First-principles data

[GW (G0W0 from LDA)] trigonal Sc2InN3 (space group P-3m1, no. 164): calculated electronic band gap = 2.16 eV
[PET-OMAD-S+D3(BJ) (machine-learned potential)] monoclinic AsGa2AlN4 (space group Pm, no. 6): wavenumber of the lowest-lying optical phonon at the Brillouin zone centre (negative if imaginary) = 114.5 cm^-1
[PET-OMat-S+D3(BJ) (machine-learned potential)] cubic perovskite RbNiF3: cell volume per atom = 13.8 Å³ per atom [experimental value: RbNiF3 (P63/mmc): volume 14.10 Å³/atom (diffraction)]
[PET-OMat-S (machine-learned potential)] monoclinic ordered Mg0.25Cd0.5Hg0.25Te (space group Pm, no. 6) (remark: without LO-TO splitting): highest phonon wavenumber at q = 0 (without LO–TO splitting) = 237 cm^-1